DFT results

According to DFT (LDA), Ga<sub>3</sub>P<sub>2</sub>As in #186 has a calculated largest E<sub>g</sub> near the Fermi energy of 0.850 eV and a calculated electronic gap between occupied and empty levels of 0.850 eV. According to hybrid DFT (HSE06), Cl incorporated on the O sublattice (Cl<sub>O</sub>) (site 2 of 2) in Y<sub>3</sub>VO<sub>6</sub> in #148 (1 in 24) (remark: doubtful) has a calculated largest E<sub>g</sub> near the Fermi energy of 1.512 eV. According to hybrid DFT (HSE06), Zn substituting for B in ScLi$_{3}$B$_{2}$O$_{6}$ in P2$_{1}$/c (1 in 8) has a calculated largest E<sub>g</sub> near the Fermi energy of 4.809 eV, a calculated electronic gap between occupied and empty levels of 1.767 eV, a total magnetization of the cell of 1 μ_B and a largest on-site spin moment of 0.485 μ_B. When CdGeP2 (I-42d) is measured, the band gap is 1.72 eV (chalcopyrite). According to PBEsol0, chalcopyrite CdGeP2 in I-42d has a calculated largest E<sub>g</sub> near the Fermi energy of 2.216 eV and a calculated electronic gap between occupied and empty levels of 2.216 eV. At the hybrid DFT (HSE06) level, SrYBS4 in P21/m shows a calculated largest E<sub>g</sub> near the Fermi energy of 2.625 eV and a calculated electronic gap between occupied and empty levels of 2.625 eV. At the DFT-PBEsol level, HgGaAlS<sub>3</sub>Se in #1 shows a calculated largest E<sub>g</sub> near the Fermi energy of 1.554 eV and a calculated electronic gap between occupied and empty levels of 1.554 eV. At the DD-PBE0 level, a neutral P-on-Al antisite (site 2 of 7) in Al7P5As2 in Cm (42-atom cell) shows a calculated largest E<sub>g</sub> near the Fermi energy of 1.211 eV, a total magnetization of the cell of 0.000 μ_B and a largest on-site spin moment of 0.000 μ_B. According to TPSSh, Ga substituting for Al in ScCr2AlS6 in R3 (1 in 4) has a calculated largest E<sub>g</sub> near the Fermi energy of 1.452 eV, a calculated electronic gap between occupied and empty levels of 1.452 eV, a total magnetization of the cell of 24 μ_B and a largest on-site spin moment of 2.999 μ_B. According to DD-r2SCANH, a neutral Sr vacancy in Rb2SrCaAs2 in P-4m2 (24-atom cell) has a calculated largest E<sub>g</sub> near the Fermi energy of 0.883 eV, a calculated electronic gap between occupied and empty levels of 0.000 eV, a total magnetization of the cell of 2 μ_B and a largest on-site spin moment of 0.347 μ_B. According to MS0, Bi substituting for Se (site 2 of 2) in SeO2 in Pmc21 (1 in 8) has a calculated largest E<sub>g</sub> near the Fermi energy of 2.049 eV and a calculated electronic gap between occupied and empty levels of 1.250 eV. At the hybrid DFT (HSE06) level, YSc<sub>4</sub>AlN<sub>6</sub> in #8 shows a calculated largest E<sub>g</sub> near the Fermi energy of 1.229 eV and a calculated electronic gap between occupied and empty levels of 1.229 eV. At the hybrid DFT (HSE06) level, a neutral vacant N site (Va<sub>N</sub>) (site 1 of 8) in ordered Sc<sub>0.125</sub>In<sub>0.125</sub>Al<sub>0.75</sub>N in #156 (64-atom cell) shows a calculated largest E<sub>g</sub> near the Fermi energy of 2.215 eV, a calculated electronic gap between occupied and empty levels of 0.000 eV and a largest on-site spin moment of 0.039 μ_B. According to DD-RSH-CAM, a neutral He interstitial (He<sub>i</sub>) in BaRhO<sub>6</sub>I in #149 (27-atom cell) has a calculated largest E<sub>g</sub> near the Fermi energy of 4.984 eV and a calculated electronic gap between occupied and empty levels of 4.984 eV. According to hybrid DFT (HSE06), Hg incorporated on the Ag sublattice (Hg<sub>Ag</sub>) (8-fold site) in Ag<sub>2</sub>CuAsO<sub>4</sub> in #1 (1 in 10) (remark: doubtful) has a calculated largest E<sub>g</sub> near the Fermi energy of 1.073 eV. At the TASK level, Pb incorporated on the Al sublattice (Pb<sub>Al</sub>) in Ga<sub>2</sub>AlPAs<sub>2</sub> in #5 (1 in 6) shows a calculated largest E<sub>g</sub> near the Fermi energy of 0.996 eV and a calculated electronic gap between occupied and empty levels of 0.000 eV. According to DFT-PBEsol, S incorporated on the O sublattice (S<sub>O</sub>) (site 8 of 8) in ordered Hf<sub>0.5</sub>Ti<sub>0.5</sub>SiO<sub>4</sub> in #6 (1 in 32) has a calculated largest E<sub>g</sub> near the Fermi energy of 1.948 eV and a calculated electronic gap between occupied and empty levels of 1.948 eV. When undoped AgGaS2 (I-42d) is measured, the band gap is 2.73 eV (direct). At the revTPSS level, Te incorporated on the Ag sublattice (Te<sub>Ag</sub>) in tetragonal AgGaS<sub>2</sub> (25% Te) shows a calculated largest E<sub>g</sub> near the Fermi energy of 0.344 eV and a calculated electronic gap between occupied and empty levels of 0.000 eV. At the DSH level, Si incorporated on the As sublattice (Si<sub>As</sub>) in ScAsO<sub>3</sub> in #160 (1 in 7) shows a calculated largest E<sub>g</sub> near the Fermi energy of 4.196 eV, a calculated electronic gap between occupied and empty levels of 4.196 eV, a total magnetization of the cell of 1 μ_B and a largest on-site spin moment of 0.302 μ_B. Measurements on PtO2 (P-3m1) find a band gap of 1.8 eV (nanostructure, quoted from Jin et al.). At the evGW0@r2SCAN level, Ge incorporated on the Pt sublattice (Ge<sub>Pt</sub>) in CaCl2-type PtO<sub>2</sub> (1 in 8) (remark: doubtful: the step to a band edge, which was taken from another method's bands, may not hold here) shows a calculated largest E<sub>g</sub> near the Fermi energy of 1.760 eV and a calculated electronic gap between occupied and empty levels of 1.760 eV. At the r2SCAN+SOC level, Sn incorporated on the In sublattice (Sn<sub>In</sub>) in YSc<sub>3</sub>In<sub>2</sub>N<sub>6</sub> in #164 (1 in 8) shows a calculated largest E<sub>g</sub> near the Fermi energy of 1.264 eV and a calculated electronic gap between occupied and empty levels of 0.000 eV. According to DFT-PBEsol, Bi incorporated on the Mg sublattice (Bi<sub>Mg</sub>) in Li<sub>2</sub>MgBr<sub>4</sub> in #65 (1 in 8) has a calculated largest E<sub>g</sub> near the Fermi energy of 3.101 eV and a calculated electronic gap between occupied and empty levels of 0.392 eV. According to hybrid DFT (HSE06), Au incorporated on the Ag sublattice (Au<sub>Ag</sub>) (site 2 of 2) in LaAg<sub>5</sub>F<sub>8</sub> in #119 (1 in 10) has a calculated largest E<sub>g</sub> near the Fermi energy of 2.723 eV and a calculated electronic gap between occupied and empty levels of 2.723 eV. At the DD-PBE0 level, F incorporated on the O sublattice (F<sub>O</sub>) (site 5 of 12) in RbHSeO<sub>4</sub> in #1 (8.33% F) (remark: doubtful) shows a calculated largest E<sub>g</sub> near the Fermi energy of 4.598 eV. According to rev-vdW-DF2, I incorporated on the Se sublattice (I<sub>Se</sub>) (site 2 of 2) in Pb<sub>7</sub>S<sub>3</sub>Se<sub>2</sub>Te<sub>2</sub> in #1 (1 in 4) has a calculated largest E<sub>g</sub> near the Fermi energy of 0.292 eV and a calculated electronic gap between occupied and empty levels of 0.000 eV.